First-principles data

compound	symmetry	system	method	remark	result	observed
trigonal Cu₂InAlO₄	P-3m1, no. 164	(0001) biaxial strain, ε = -0.8%	SevenNet-0+D3(BJ) (machine-learned potential)	-	average volume per atom 11.7 Å³/atom	-
orthorhombic WTiSi₂	Imm2, no. 44	-1% strain applied along the [001] axis	PBEsol	-	a 3.091 Å; unit-cell parameter b 7.868 Å; cell length c 4.721 Å; density 8.326 g/cm³; mean distance to the closest neighbouring atom 2.568 Å; minimum first-shell distance around W 2.565 Å	-
monoclinic VPtS₄	P2/m, no. 10	under 6 GPa pressure	PBEsol	-	a 4.850 Å; unit-cell parameter b 3.337 Å; cell length c 5.883 Å; density 6.527 g/cm³; mean distance to the closest neighbouring atom 2.339 Å; avg. NN distance at the S site (3 neighbors) 2.354 Å	-
trigonal Hf₂Se₃Te	P-3m1, no. 164	12% unlike-species pairs, P3m1 ordering	rev-vdW-DF2	doubtful: it includes the strain energy of another functional's geometry	relative energy taking the P3m1 atomic ordering with 25% unlike-species pairs as zero 1.376 meV atom⁻¹	-
monoclinic IrPtNi₆Si₈	Pm, no. 6	(001) biaxial strain, ε = -2.4%	GFN1-xTB (tight binding)	doubtful: it relaxed to a cell whose proportions differ from the given one's by over 8%	average volume per atom 14.2 Å³/atom	-
Pb3Ti2SnO9	Pm	-	LDA	doubtful: it includes the strain energy of another functional's geometry	formation energy from the elements -2.30 eV/atom	-
trigonal NaAgCl₂	P3m1, no. 156	-	r²SCAN	-	theoretical band gap 2.55 eV	-
titanium diselenide	-	two-dimensional (2D) nanosheet, +1.2% in-plane biaxial strain	PBEsol	-	WF 5.38 eV	-
orthorhombic lanthanum hafnate	Cmc2₁, no. 36	-	SevenNet-l3i5 (machine-learned potential)	without LO-TO splitting	highest Γ-point phonon frequency 752 1/cm	La2Hf2O7 (pyrochlore, Fd-3m): highest zone-centre phonon = 755 cm⁻¹ (powder, highest Raman-active mode, F2g, Raman spectroscopy)
orthorhombic TiSO₅	Pnma, no. 62	under 1.5 GPa pressure	MACE-MPA-0+D3(BJ) (machine-learned potential)	-	average volume per atom 13.8 Å³/atom	TiSO5 (Pnma) at ambient pressure: volume = 12.95 Å³/atom (298 K, diffraction)
rock-salt boron nitride	-	-	HSE06@PBE	-	theoretical smallest direct gap 7.338 eV	BN (hexagonal (layered), P63/mmc): smallest direct gap = 6.42 eV (film, 300 K, photocurrent excitation spectroscopy)
Cs2AgYF6	Fm-3m	-	SevenNet-0 (machine-learned potential)	-	average volume per atom 20.8 Å³/atom	-
rhombohedral PbMgS₂	R3m, no. 160	-	rev-vdW-DF2	-	electron effective mass 0.54 m0	-
monoclinic Ca₂FeNi₃O₈	Pc, no. 7	-	PBE+U	-	a 5.724 Å; unit-cell parameter b 5.237 Å; cell length c 12.35 Å; conventional unit-cell parameter β 116.6 °	-
BiSbCl₆	-	two-dimensional (2D) nanosheet	LDA	-	E_vac − E_VBM 7.36 eV	-
cubic yttrium dialuminide	Fd-3m, no. 227	-	rSCAN	-	DOS near EF (about ±0.2 eV) 0.529 states/eV per atom	-
orthorhombic TaNbSe₅	Amm2, no. 38	-	PET-OMat-S (machine-learned potential)	-	lowest zone-centre optic mode frequency (negative when imaginary) -92.25 1/cm	-
chalcopyrite CuBS₂	-	(001) biaxial strain, ε = -0.5%	PBEsol	-	theoretical smallest direct gap 1.666 eV	CuBS2 (I-42d): optical gap = 3.61 eV (at an unstated temperature, by diffuse reflectance, on a powder)
orthorhombic Y₃In₅N₈	Cmm2, no. 35	(001) biaxial strain, ε = -2.4%	LDA	-	strain-induced change in total energy 18.64 meV atom⁻¹; avg. in-plane stress (+ = tension) -9.590 GPa	-
PdSi	Fm-3m	at 1.5 GPa	PBEsol	-	DOS near EF (about ±0.2 eV) 0.535 states/eV per atom; ⟨vF⟩ 9.395 10⁵ m/s; enthalpy relative to the Pnma phase 484.3 meV atom⁻¹	-
A15 trichromium silicide	-	sheared by +4.5% between the [110] and [001] axes	PET-OMat-S (machine-learned potential)	-	strain-induced change in total energy 10.52 meV atom⁻¹; shearing stress (τ) 6.510 GPa	-
monoclinic HgCdSeTe	Pm, no. 6	-	PET-OMat-S (machine-learned potential)	-	total energy with respect to the Pmm2-ordered phase -1.379 meV atom⁻¹	-
rhombohedral silver	R-3m, no. 166	-	PBE+D3(BJ)	-	DOS near EF (about ±0.2 eV) 0.272 states/eV per atom; ⟨vF⟩ 13.26 10⁵ m/s	-
Pb4SSeTe2	Pmm2	-	PBEsol	-	harmonic average of the effective mass of holes over crystal directions 0.123 m0	-